Simulation summary

| Crystal | Space group | Method | Remark | Result | measured |
|---|---|---|---|---|---|
| Lu3ZrHgTl3 | R-3m | r²SCAN | - | maximum magnetic moment on an individual atom 0.54 Bohr magnetons; magnetization 0.00 T; magnitude of the spin polarization at the Fermi level 0.00 %; FM stabilisation energy against the most favourable competing order -9.9 meV per magnetic atom | - |
| Na3CaFe2(PO4)3 | P-1 | r²SCAN+U | the magnetic order is undecided | maximum magnetic moment on an individual atom 3.44 Bohr magnetons; magnetization 0.00 T; FM stabilisation energy against the most favourable competing order -2 meV per magnetic atom | - |
| Y6C2O2N | P-3m1 | r²SCAN | - | maximum magnetic moment on an individual atom 0.03 Bohr magnetons; magnetization 0.02 T; magnitude of the spin polarization at the Fermi level 17 % | - |
| Sr2MoO4 | Immm | r²SCAN+U | the magnetic order is undecided | maximum magnetic moment on an individual atom 1.01 Bohr magnetons; magnetization 0.00 T; magnitude of the spin polarization at the Fermi level 0.00 % | - |
| SrMnVO5 | Pbam | r²SCAN | - | maximum magnetic moment on an individual atom 3.12 Bohr magnetons; magnetization 0.00 T; FM stabilisation energy against the most favourable competing order -81 meV per magnetic atom | - |
| Sc4TiC4 | C2/m | r²SCAN | the magnetic order is undecided | maximum magnetic moment on an individual atom 0.03 Bohr magnetons; magnetization 0.03 T; magnitude of the spin polarization at the Fermi level 66 % | - |
| CuIn4N4 | P-6m2 | r²SCAN | the magnetic order is undecided | maximum magnetic moment on an individual atom 0.18 Bohr magnetons; magnetization 0.08 T; magnitude of the spin polarization at the Fermi level 60 %; FM stabilisation energy against the most favourable competing order -1 meV per magnetic atom | - |
| HfTaC | P3m1 | r²SCAN | the magnetic order is undecided | maximum magnetic moment on an individual atom 0.06 Bohr magnetons; magnetization 0.09 T; magnitude of the spin polarization at the Fermi level 26 % | - |
| MnAl2GeO6 | R3 | r²SCAN+U | - | maximum magnetic moment on an individual atom 4.11 Bohr magnetons; magnetization 0.00 T; FM stabilisation energy against the most favourable competing order -5 meV per magnetic atom | - |
| Mg4VO5 | R-3m | r²SCAN+U | - | maximum magnetic moment on an individual atom 2.16 Bohr magnetons; magnetization 0.00 T; FM stabilisation energy against the most favourable competing order -325 meV per magnetic atom | - |
| LiNiPO4 (lithium nickel phosphate) | Imma | r²SCAN+U | - | maximum magnetic moment on an individual atom 1.71 Bohr magnetons; magnetization 0.00 T; FM stabilisation energy against the most favourable competing order -10 meV per magnetic atom | LiNiPO4 (olivine, Pnma): ordered moment 2.2 μB (for Ni) |
| thiospinel manganese thiochromite | - | r²SCAN | - | maximum magnetic moment on an individual atom 4.14 Bohr magnetons; magnetization 0.54 T; FM stabilisation energy against the most favourable competing order -5 meV per magnetic atom | ordered moment 4.7 μB (powder, for Mn, 4.2 K, neutron diffraction), saturation moment per atom 0.171 μB (spinel, canted Yafet-Kittel spin structure) |